Zn$_2$As$_2$O$_7$ (C2/m) by AFQMC on the volume (against r2SCAN) → AFQMC volume correction 0.1 %
tantalum rhodium germanide (TaRh$_3$Ge$_3$) (P6$_3$/mmc) by DFT-r2SCAN → magnetization M 0.0 μB per atom
calcium zinc phosphide (CaZn$_2$P$_2$) (P$\bar{3}$m1) by LAK → V/N 20 Å³/atom; vs observed: volume 19.31 Å³/atom (diffraction)
iridium tungsten oxide (IrWO$_5$) (P2$_1$/c) by r2SCAN+rVV10 → V/N 12 Å³/atom
Al3C2N (R-3m) by DFT-r2SCAN → V/N 11 Å³/atom
silver copper fluoride (Ag$_3$CuF$_6$) (P2$_1$/c) by DFT-r2SCAN → magnetization M 0.0 μB per atom
VAs$_2$O$_6$ (P1) by r2SCAN+U → G-modulus 87 GPa, Young's modulus E 225 GPa
sodium bismuth tin oxide (Na$_{11}$BiSn$_4$O$_{16}$) (P2) by r2SCAN+rVV10 → E$_f$ -1.8 eV/atom
LiCuVF7 (C2/c) by r2SCAN+U → E(lowest non-altermagnetic order) − E(lowest altermagnetic order) -0.1 meV per magnetic atom
BaAu2GeS4 (Pban) by DFT-HSE06 → computed direct band gap 2.48 eV
Ag3Cd2Al3O8 (P-4) by DFT-HSE06 → computed band gap 1.7 eV
MnGeTeO6 (P312) by r2SCAN+U+rVV10 → computed direct band gap 2.22 eV
CuHgO(SO4) (C2/c) by DFT-r2SCAN → density 6.14 g/cm³, E$_{coh}$ per atom 3.69 eV/atom
gold tantalum selenide (AuTaSe) (C2/m) by r2SCAN+rVV10 → V/N 19 Å³/atom
aluminum tungsten nitride (Al$_2$W$_3$N$_6$) (Cmcm) by DFT-r2SCAN → E$_f$ -0.9 eV/atom
zirconium aluminum antimonide (ZrAlSb) (P4/nmm) by r2SCAN+rVV10 → density 6.07 g/cm³, E$_{coh}$ per atom 4.64 eV/atom, total density of states (TDOS) at E$_F$ 0.589 per eV per atom
intermetallic CoNi (R$\bar{3}$m) by DFT-r2SCAN → magnetization M 1.3 μB per atom; vs observed: Co0.5Ni0.5 (alloy, fcc, Fm-3m): saturation moment per atom 1.173 μB (298 K)
Co2RhZn2 (I4/mmm) by optB86b-vdW → E$_f$ -0.1 eV/atom
intermetallic Ca$_3$Pb$_2$Sn$_4$ (Cmmm) by r2SCAN+rVV10 → V/N 27 Å³/atom
Ru2CrSi (Fm-3m), double counting: fixed, bands: r2scan, kelvin: 600 by r2SCAN+DMFT at 600 K with a fixed double counting, paramagnetic → largest PM-state long-lived site magnetic moment along one axis calculated with DMFT 2.29 μB, largest single-axis instantaneous local moment from dynamical mean-field theory 2.75 μB
yttrium tungsten nitride (Y$_2$WN$_4$) (I4/mmm) by DFT-r2SCAN → E$_f$ -1.3 eV/atom
titanium silicide (Ti$_2$Si$_5$) (I4/mmm) by DFT-r2SCAN → density 3.60 g/cm³, ΔE vs. competing phases 347 meV per atom, E$_{coh}$ per atom 4.79 eV/atom, total density of states (TDOS) at E$_F$ 0.32 per eV per atom
sodium vanadium sulfide (NaV$_4$S$_8$) (Cm), (20$\bar{1}$) face by DFT-r2SCAN → surface energy per unit area 0.2 J/m²
MgZnS2 (I-42d) by DFT-r2SCAN → density 3.03 g/cm³, ΔE vs. competing phases 27 meV per atom, E$_{coh}$ per atom 3.58 eV/atom
GeTeSe$_4$ (Cm) by r2SCAN+rVV10 → magnetization M 0.0 μB per atom
Mg4CoNi (F-43m) by DFT-r2SCAN → G-modulus 26 GPa, Young's modulus E 69 GPa
titanium iridium arsenide (TiIrAs) (Pnma) by r2SCAN+rVV10 → magnetization M 0.0 μB per atom
Cu2Zn2O3 (R-3m) by DFT-r2SCAN → V/N 13 Å³/atom
tin vanadium oxide (SnV$_2$O$_6$) (P$\bar{3}$1m) by DFT-r2SCAN → E$_f$ -2.3 eV/atom
calcium beryllium oxide (CaBe$_3$O$_4$) (Ama2) by DFT-HSE06 → computed band gap 5.6 eV
Co$_3$AsP (Pnma) by r2SCAN+rVV10 → magnetization M 0.0 μB per atom
copper hafnium oxide (Cu$_2$HfO$_3$) (P4/nmm) by DFT-r2SCAN → V/N 13 Å³/atom